K2BiWO4(PO4) (Ibca): theory against experiment

### Volume
| source | value | notes |
|---|---|---|
| r2SCAN meta-GGA | 16.74 Å³/atom | calculated |
| lab | 16.63 Å³/atom | 293 K, diffraction |